DFT results

[DFT (PBEsol)] monoclinic Ta2GeSi3 [Cm, No. 8]: volume = 14.8 Å³ per atom
[r2SCAN meta-GGA] tetragonal Fe3Ni4Ga [P4/mmm, No. 123]: lowest optical phonon at the zone centre (negative if imaginary) = 141.0 cm⁻¹
[r2SCAN meta-GGA] cubic BaOsO3 [Pm-3m, No. 221] (remark: without LO-TO splitting): highest zone-center phonon = 554 cm⁻¹
[SevenNet-0 (machine-learned potential)] triclinic Cu2TlAlOSe3 [P1, No. 1]: formation energy = -0.62 eV per atom
[r2SCAN meta-GGA] monoclinic Sn4CO [P2/m, No. 10]: bulk modulus = 36 GPa
[DFT (PBEsol)] trigonal InGaPAs [P3m1, No. 156], +1.6% biaxial strain parallel to (10-10): lowest optical phonon at the zone centre (negative if imaginary) = 33.47 cm⁻¹
[r2SCAN meta-GGA] tetragonal ScGaAl2N4 [P-42m, No. 111]: hole mass (harmonic mean over directions) = 2.464 m_e
[PET-OMAD-S (machine-learned potential)] tetragonal AuInS2 [P-4m2, No. 115] (remark: without LO-TO splitting): highest zone-center phonon = 279 cm⁻¹
[DFT (PBEsol)] cubic Be4Se3O [P-43m, No. 215], uniaxial strain ε = -2% along [110]: volume = 13.8 Å³ per atom
[HSE06 hybrid DFT] monoclinic Ti3NbAl4 [Pm, No. 6]: density of states within about 0.2 eV of the Fermi level = 0.371 states/eV per atom
[SCAN+rVV10] tetragonal Li2InGaTe4 [I-4, No. 82] (remark: doubtful): electron effective mass = 0.24 electron masses
[AM05] tetragonal HfSnGe2O8 [I-4, No. 82]: calculated smallest direct gap = 2.429 eV
[DFT (PBEsol)] trigonal BeCd2Hg3Te6 [P3m1, No. 156]: lowest optical phonon at the zone centre (negative if imaginary) = 16.25 cm⁻¹
[SevenNet-l3i5+D3(BJ) (machine-learned potential)] BiTeF [P63mc] (remark: without LO-TO splitting): highest zone-center phonon = 187 cm⁻¹
[rVV10] trigonal GeIn4STe6 [P-3m1, No. 164]: formation energy = -0.23 eV per atom
[HSE06 hybrid DFT] barytocalcite BaCaC2O6: lattice constant a = 6.565 Å, lattice constant b = 5.240 Å, lattice constant c = 8.177 Å, density = 3.647 g/cm³, mean distance to the nearest neighbour = 1.526 Å, β of the conventional cell = 105.7 °; vs observed: a = 6.55, b = 5.244, c = 8.109 Å (barytocalcite, monoclinic, single crystal, 293 K, single-crystal XRD, on the paper's own axes), density 3.71 g/cm³ (barytocalcite)
[N12] monoclinic Sr2Zn2In2Cd3Ga [C2, No. 5]: density of states within about 0.2 eV of the Fermi level = 0.439 states/eV per atom
[HSE06 hybrid DFT] RuRh2Pd [P4/mmm]: density of states within about 0.2 eV of the Fermi level = 0.812 states/eV per atom, mean Fermi velocity = 6.079 10⁵ m/s
[PET-MAD-S 1.6 (machine-learned potential)] trigonal Ti3NbAl2N2 [P3m1, No. 156] (remark: without LO-TO splitting): highest zone-center phonon = 597 cm⁻¹
[r2SCAN meta-GGA] tetragonal MoSn2 [I4/mcm, No. 140]: phonon-limited resistivity at 300 K = 24.2 μΩ cm
[PBEsol+D3(BJ)] NaGaH4 [F-43m]: formation energy = -0.07 eV per atom
[AM05] rhombohedral RbNa2P [R-3m, No. 166]: calculated band gap = 0.17 eV
[HSE06 hybrid DFT] tetragonal CoNiHg2 [P4/mmm, No. 123] (remark: not the ground state): magnetic moment = 0.61 μB per atom
[DFT (PBEsol)] cubic Sc3Al [Pm-3m, No. 221]: density of states within about 0.2 eV of the Fermi level = 1.389 states/eV per atom, mean Fermi velocity = 2.324 10⁵ m/s, Drude plasma energy (mean over directions) = 3.697 eV, resistivity times mean free path, ρλ (mean over directions) = 11.22 10⁻¹⁶ Ω m²